## a-SiO₂ with a surface OH coverage of 4.1 per nm², bis(ethylcyclopentadienyl)ruthenium adsorbed on a full inhibitor layer of (3-aminopropyl)triethoxysilane (bound by APTES + H* → SiC7H18NO2* + C2H6O; 1.4 per nm²), less one molecule per cell,, A = 1.45 nm² per cell
transition-state theory on HSE06-D3(BJ)//r2SCAN+rVV10 results
remark: not checked against measurements; one patch of a glass that a learned potential made; the slab has a lower form; with estimated vibrations
Arrhenius desorption activation energy of the intact molecule at 250 °C: 1.12 eV
common logarithm of k_des in s⁻¹ for the molecularly adsorbed species leaving intact at 150 °C: 4.9
common logarithm of k_des in s⁻¹ for the molecularly adsorbed species leaving intact at 250 °C: 7.5
common logarithm of k_des in s⁻¹ for the molecularly adsorbed species leaving intact at 350 °C: 9.2

## IrSi [Pnma, orthorhombic], N trapped at a vacancy of Si, N with 4 Ir in its coordination shell, host Ir pushed out of the lattice sites
PBEsol on rescaled r2SCAN geometries results
remark: not checked against measurements
vacancy trapping energy of interstitial nitrogen neglecting zero-point energy (positive when trapping is favorable): 1.14 eV
energy released when the vacancy captures an interstitial N atom (positive if exothermic, with r²SCAN zero-point correction): 1.15 eV

## splitting of SiH₃SiH₂* into SiH₃* and SiH₂* on the NiSi₂(111) surface with silicon as the outermost layer
harmonic transition-state theory on optB88-vdW//rev-vdW-DF2 results
remark: the same calculation in rev-vdW-DF2 missed its lab check on barriers
base-10 logarithm of the forward reaction rate constant in s⁻¹ at 200 °C: 3.9
base-10 logarithm of the forward reaction rate constant in s⁻¹ at 300 °C: 5.3
base-10 logarithm of the forward reaction rate constant in s⁻¹ at 400 °C: 6.3
common logarithm of the rate constant of the back reaction in s⁻¹ per site, at 300 °C and unit coverages: 4.2

## O vacancy in amorphous Ga–Zn–O with a cation ratio Ga:Zn of 1:1, sample #1, 162 atoms
DD-PBE0 results
remark: a learned potential made the glass; not checked against measurements
(+2/0) charge transition level below the conduction band minimum, between the most stable site of each charge state: 0.52 eV

## parallel bilayer of MgCl2 on H-MoTe2 in AbA BcA stacking, atomic planes listed from the bottom, A/B/C for anions, layers strained to share one in-plane unit cell
r2SCAN+rVV10 results
remark: not checked against measurements
interlayer distance between facing atomic planes: 3.460 Å
potential step ΔV (upper minus lower vacuum): 162.4 mV
interlayer shear mode (SM) frequency for rigid layers: 16.7 cm⁻¹
rigid-layer breathing mode frequency: 33.8 cm⁻¹
net number of electrons transferred per unit area from the lower layer to the upper layer: -3.51 ×10¹² cm⁻²

## gaseous SiH2ClI, name: chloroiodosilane
CCSD(T)//ωB97X-D3(BJ) results
IP_vert: 9.97 eV
adiabatic ionization potential: 9.73 eV

## surface-bound SiHOH on silicon-terminated Mo₃Si(110)
rev-vdW-DF2 results
remark: some starts fell apart, so it may be short-lived
net adsorbate charge (Bader partitioning of the electron density): -0.16 e
ΔΦ upon adsorption (1 adsorbate per 1.35 nm²): -0.18 eV
ω_max of the adsorbate (harmonic): 3710 cm⁻¹

## bare Rh(111) surface, C atom (bonded to 3 H and Al) of intact adsorbed AlMe2Cl, areal coverage of 1.01 per square nanometer
PBEsol ΔSCF on r2SCAN+rVV10 geometries results
remark: not checked against measurements; partly dissociated, with a bond stretched by over 18%; at best metastable, as a reacted form is lower
C 1s core-level shift (CLS) referenced to C coordinated by 3 H and Al in the free AlMe2Cl molecule, aligned to the vacuum level by adding the adsorbate-free surface's work function: -1.67 eV

## chlorine diffusion from below toward the θ-CuAl₂(001) surface with Al termination, 1.4 Cl atoms/nm², from the lowest-energy site at a depth of 2.15–4.3 Å to the lowest-energy site within 2.15 Å below the surface
RPBE on rescaled rev-vdW-DF2 geometries results
remark: not checked against measurements; metastable, as a structure with a displaced host atom lies lower
effective barrier for the overall process, ZPE not included: 0.63 eV

## gas-phase reaction As(NEt2)3 + NH3 → As(NH2)(NEt2)2 + HNEt2
ωB97M(2)//PBE0-D3(BJ) results
remark: not checked against measurements; the barrier from the reactants' complex may be much higher
ΔH‡ (298 K), one step, relative to separated reactants: 135.1 kJ/mol

## RuO₃* on Ru(10-11)
detailed balance with unit sticking on RPBE//rev-vdW-DF2 results
remark: the same calculation in rev-vdW-DF2 missed its lab check on binding energies
log10(kd/s⁻¹) for desorption at 200 °C: -23.1
log10(kd/s⁻¹) for desorption at 300 °C: -15.8
log10(kd/s⁻¹) for desorption at 400 °C: -10.8

## polar orthorhombic (Pca21) HfO₂ with Y on 12.5% of the cation sites and F on 6.25% of the anion sites, stress-free boundary conditions, one quasirandom Hf₂₈Y₄O₆₀F₄ simulation cell, whole-cell polarization switching that swaps polar and spacer layers
DFT (r2SCAN) results
remark: not checked against measurements; another path to the same state is lower
activation barrier for ferroelectric switching: 91.0 meV per formula unit

## gas-phase dissociative ionization e⁻ + BEtCl → BEt + Cl⁺ + 2 e⁻
r2SCAN-D4//ωB97X-D3(BJ) results
remark: not checked against measurements
0 K thermochemical limit for the reaction: 17.60 eV

## NiSi [Pnma, orthorhombic], Clᵢ migration, resting state: Cl_Si + kicked-out Si
DFT (r2SCAN) results
remark: not checked against measurements; the small cell strains the interstitial, raising its energy; the small cell strains the saddle, raising its energy; an unconverged hop may be higher; a lower path may have been missed; reaching this path from the most stable site may cost more
migration energy Em within the (001) plane excluding ZPE: 1.65 eV
ZPE-corrected diffusion barrier in the (001) plane: 1.67 eV

## hydroxylated bixbyite In2O3(111), with 3.4 bridging OH per nm², band of the bend of OH bonded to three In (the lower in wavenumber of 2 such; 3 modes per cell), 1.8 nm² cell
r2SCAN+rVV10 results
remark: such values missed their lab check in r2SCAN+rVV10
intensity-weighted harmonic frequency ΣI_iω_i/ΣI_i: 581 cm⁻¹
ω_harm (D in place of H): 433 cm⁻¹

## the gas-phase dissociation TiF4(OH2) → TiF4 + H2O
PBE0-D3(BJ)//ωB97X-D3(BJ) results
remark: not checked against measurements
energy required to break the bond at T = 0 K: 0.43 eV

## single Pt-for-W substitution 5.1 Å under the terminating Si plane of tetragonal WSi₂(112)
rev-vdW-DF2 results
height of the platinum atom over the uppermost atoms of the pristine surface: -5.08 Å
displacement Δr of Pt from its nominal lattice site: 0.03 Å
distance from the platinum atom to its nearest silicon neighbor: 2.64 Å
distance from the platinum atom to its nearest tungsten neighbor: 3.17 Å
q_Bader(Pt): -1.06 e
largest atomic displacement in the host lattice: 0.17 Å

## cubic ZnTe, silver-on-zinc substitution, chemical potentials referenced to the elemental phases
rev-vdW-DF2 with HSE06 band edges results
remark: not checked against measurements
formation energy (EF = Eg/2): 0.85 eV
favored charge state for the Fermi level at the gap center: -1 e

## L12 MgAg₃
RPBE + Boltzmann transport results
remark: the same calculation in r2SCAN missed its lab check
EMFP at 295 K (ρλ product / phonon-limited resistivity): 27.3 nm
current-weighted average mean free path of electrons at 295 K: 27.9 nm

## the gas-phase reaction BH2Br → BH2 + Br
a collision-limit estimate on PBE0-D3(BJ) results
remark: not checked against measurements
upper bound on log10(k∞/s⁻¹) at 200 °C: -32.3
upper bound on log10(k∞/s⁻¹) at 300 °C: -23.8
upper bound on log10(k∞/s⁻¹) at 400 °C: -17.8

## a-InGaZnO₄ obtained at a quenching rate of 270 K ps⁻¹, In atom (bonded to 6 O; 3.80 Å from the defect) at an O vacancy (charge 0; the missing O was bonded to 1 In, 2 Ga and 1 Zn; nearest metals In at 1.2 Å, Ga at 1.7 Å, Ga at 2.3 Å, Zn at 2.6 Å and In at 3.6 Å)
DFT (r2SCAN) results
remark: not checked against measurements; a learned potential made the glass; with the core hole its sign may differ
In 1s BE shift (initial state only) vs. mean In BE of the defect-free film: 0.12 eV
defect-induced initial-state shift in the In 1s binding energy of the same atom: 0.11 eV

## SiH4 adsorbed on Ni-terminated δ-Ni2Si(100) (axes b < a < c) precovered with 1.9 (EtCp) per nm², 1.57 nm² cell
RPBE//rev-vdW-DF2 results
remark: the same calculation in rev-vdW-DF2 missed its lab check on clean surfaces; it may split as it lands; the clean surface's cell may differ in width
adsorption energy penalty vs. the clean surface (positive = weaker binding): 0.57 eV

## NiPdP [P-62m, hexagonal], cell and coordinates from the r²SCAN meta-GGA
DFT (r2SCAN) results
average Fermi velocity: 3.95 ×10⁵ m/s

## monoclinic ZrO₂ [P2₁/c, monoclinic], oxygen divacancy, charge -1, spin 1/2, on the O site with 4 Zr at a mean 2.21 Å and the O site with 4 Zr at a mean 2.21 Å, about Ci symmetry, nucleus: O with 3 Zr at 2.05 to 2.13 Å, 3.66 Å from the atom with the most spin, mean of 2 alike
PBEsol on HSE06 geometries results
¹⁷O Fermi contact term: -1.77 MHz
anisotropic ¹⁷O hyperfine coupling constant b (A∥ = a + 2b): -1.35 MHz
eQV_zz/h at the ¹⁷O nucleus: 0.31 MHz
Voronoi spin population of the atom: 0.026 electrons

## CoSi₂ [Fm-3m, cubic], free-standing 4.91 nm thick (111) film, 48-atomic-layer slab, both surfaces Si-terminated, unrelaxed spacing of 0.77 Å to the subsurface Co layer, T = 300 K, transport along [1-21]
RPBE on rescaled r2SCAN geometries results
remark: not checked against measurements
Sharvin conductance per width GSh/W at a Fermi-level offset of -0.2 eV: 51.4 G₀/nm
Sharvin conductance per width GSh/W at a Fermi-level offset of -0.1 eV: 48.9 G₀/nm
Sharvin conductance per width GSh/W at a Fermi-level offset of +0.1 eV: 44.3 G₀/nm
Sharvin conductance per width GSh/W at a Fermi-level offset of +0.2 eV: 41.8 G₀/nm

## gaseous GaH(AsH3), name: (arsine)hydridogallium
ωB97M-V//ωB97X-D3(BJ) results
contribution of gallium 4p atomic orbitals to the molecular orbital that loses an electron on vertical ionization: 36 %
contribution of hydrogen 1s atomic orbitals to the molecular orbital that loses an electron on vertical ionization: 31 %
contribution of gallium 4s atomic orbitals to the molecular orbital that loses an electron on vertical ionization: 28 %
fraction of the orbital vacated by vertical ionization not spanned by the occupied free-atom shells: 4 %
RMS radius of the orbital vacated by vertical ionization: 1.8 Å

## 5-atom nickel nucleus on the surface of monolayer MoSe₂, most favorable stacked or standing-up configuration
r2SCAN+rVV10 results
d_min(Ni-Ni) in the cluster: 2.30 Å
shortest bond length to surface Se: 2.21 Å
cluster net charge from Bader analysis: 0.64 e
cluster net spin magnetic moment from Hirshfeld analysis: 2.0 μ_B
E_adh, frozen free-cluster reference (positive = bound): 5.40 eV

## gaseous Sn(tBu)(NMe2)⁻, doublet, anion of: (tert-butyl)(dimethylamido)tin
ωB97X-D3(BJ) results
central atom–ligand distance d(Sn–C): 2.266 Å
internuclear separation R(Sn–N): 2.165 Å
C-Sn-N bond angle: 92 °

## SrNiSi₃ [I4mm, tetragonal]
DFT (r2SCAN) results
unit-cell edge length a: 4.173 Å
unit-cell parameter c: 9.774 Å
experiment: a = 4.193 Å (X-ray powder diffraction)

## vacancy-compensated Sb-doped Pca2₁ Hf₀.₅Zr₀.₅O₂, Sb on 12.5% of cation sites and vacancies on 3.12% of O sites, fully relaxed, single Hf₁₄Zr₁₄Sb₄O₆₂ SQS
hybrid DFT (HSE06) results
remark: not checked against measurements
cell parameter a: 5.342 Å
lattice constant b: 5.078 Å
c lattice parameter: 5.108 Å

## OOH adsorbed on Cu(111)
rev-vdW-DF2 results
remark: this method missed its lab check
formation energy w.r.t. H₂O(g) + H₂(g): 3.16 eV

## amorphous Si₃₆F₈O₆₈ representing fluorosilicate glass (SiOF) with 7 at.% F, reaction Si-O + HF → Si-F + H-O of one molecule with one Si-O bond, at one 1.63 Å bond picked for a low product, with the attacked Si bonded to 4 O, and the leaving O to 2 Si at an angle of 123° to the bond, before the molecule comes
r2SCAN+rVV10 results
remark: the glass is a bond-switching model
q_Bader(attacked Si): 3.26 e
net Bader charge on the departing O: -1.63 e